* SnSb₂Te₄, sheet, biaxial in-plane strain ε = +1%: PBE+SOC ionization potential 4.85 eV
* rutile-type ZrO₂, (001) biaxial strain, ε∥ = +1%, ε⊥ = 0: PBEsol (remark: without LO-TO splitting) highest zone-center phonon 745 cm-1 [expt.: unstrained ZrO2 (monoclinic, P21/c): highest zone-centre phonon = 753 cm⁻¹ (powder, Raman spectroscopy)]